r2SCAN shifted to the HSE06 gap gives ZnIn2S4 (P-42m, No. 111) a zero-frequency electronic refractive index of 2.34, an electronic dielectric constant of 5.49, a real refractive index (589 nm) of 2.49, a Δn (long-wavelength limit) of 0.030, an optical birefringence at 589 nm of 0.036 and a direct absorption edge (α = 1 μm⁻¹) of 2.57 eV. When ZnIn2S4 (R3m) is measured, the refractive index is 2.5 (single crystal, at 480 nm, interference fringes at 10 micrometre wavelength). When ZnIn2S4 (phase not stated) is measured, the electronic permittivity is 6 (in the basal plane, 300 K, uniaxial (non-spinel) modification, infrared).
r2SCAN shifted to the HSE06 gap gives ZnUO4 (Cmmm, No. 65) a zero-frequency electronic refractive index of 2.17, an electronic dielectric constant of 4.73, a real refractive index (589 nm) of 2.24, a Δn (long-wavelength limit) of 0.234, an optical birefringence at 589 nm of 0.264 and an Abbe no. of 22.
r2SCAN+rVV10 shifted to the HSE06 gap gives KPt2Te3 (R-3m, No. 166) a zero-frequency electronic refractive index of 3.50, an electronic dielectric constant of 12.3, a real refractive index (589 nm) of 4.25, a Δn (long-wavelength limit) of 0.820, an optical birefringence at 589 nm of 1.659 and a direct absorption edge (α = 1 μm⁻¹) of 0.88 eV.
r2SCAN+U shifted to the HSE06 gap gives CrV2O4 (I4_1/a, No. 88) a zero-frequency electronic refractive index of 2.50, an electronic dielectric constant of 6.27, a real refractive index (589 nm) of 3.21, a Δn (long-wavelength limit) of 0.085, an optical birefringence at 589 nm of 0.036 and a direct absorption edge (α = 1 μm⁻¹) of 2.17 eV.
r2SCAN shifted to the HSE06 gap gives K2ZnCr4O14·2H2O (P-1, No. 2) a zero-frequency electronic refractive index of 1.93, an electronic dielectric constant of 3.71, a real refractive index (589 nm) of 2.00, a Δn (long-wavelength limit) of 0.108, an optical birefringence at 589 nm of 0.118 and an Abbe no. of 18.
r2SCAN+U+rVV10 shifted to the HSE06 gap predicts that Li2CaMnI6 (R3, No. 146) has a zero-frequency electronic refractive index of 2.04, an electronic dielectric constant of 4.15, a real refractive index (589 nm) of 2.11, a Δn (long-wavelength limit) of 0.005, an optical birefringence at 589 nm of 0.008 and an Abbe no. of 22.
r2SCAN+U shifted to the HSE06 gap gives BaY2CoO5 (Pnma) a zero-frequency electronic refractive index of 2.01, an electronic dielectric constant of 4.04, a real refractive index (589 nm) of 2.05, a Δn (long-wavelength limit) of 0.035, an optical birefringence at 589 nm of 0.040 and an Abbe no. of 36.
r2SCAN+rVV10 shifted to the HSE06 gap predicts that NiGa2Se4 (P-3m1, No. 164) has a zero-frequency electronic refractive index of 2.86, an electronic dielectric constant of 8.20, a real refractive index (589 nm) of 3.52, a Δn (long-wavelength limit) of 0.060, an optical birefringence at 589 nm of 0.497 and a direct absorption edge (α = 1 μm⁻¹) of 1.91 eV.